compound, symmetry, case, method, V/N [Å3/atom], observed
Pt2Pb3, P-3m1, -, r2SCAN meta-GGA, 24.5, -
Ca4SbAsBr2, I-4m2, -, PET-OMat-S (machine-learned potential), 30.5, -
BaLuP2O8, P-3m1, -1% biaxial strain in the (0001) plane, PET-OMAD-S (machine-learned potential), 15.3, -
TaNi3, Pm-3m, -, r2SCAN meta-GGA, 12.2, TaNi3 (Pmmn): volume 12.34 Å³/atom (diffraction)
C26H26S2, P-1, at 4 GPa, rVV10, 7.6, "C26H26S2 (P-1) at ambient pressure: volume 9.44 Å³/atom (120 K, diffraction)"
CaFeNiSi2, I-4m2, -3% biaxial strain in the (001) plane, r²SCAN-L, 14.5, -
W2RuNi, P4/mmm, -, HSE06 hybrid DFT, 13.7, -
Al5N3PAs, Imm2, -0.5% biaxial strain in the (010) plane, GGA-PBEsol, 14.0, -
copper germanate, R3c, -, MACE-MPA-0 (machine-learned potential), 10.0, CuGeO3 (Pmma): volume 11.98 Å³/atom (diffraction)
FePt2Ag, P4/mmm, -, GGA-PBEsol, 14.6, -
Au2GeSe3, Imm2, -, GGA-PBEsol, 24.8, -
Pt2In, P6_3/mmc, at 5 GPa, HSE06 hybrid DFT, 16.4, -
LiY2Cu2, P4/mbm, -, GGA-PBEsol, 20.6, -
ScIn3AlN5, R3m, -, GGA-PBEsol, 14.2, -
BaCu2Al, R-3m, -, optB88-vdW+U, 23.0, -
C10H12Cl2AgN4O2, P-1, -, r²SCAN+D3(BJ)-ATM, 10.4, -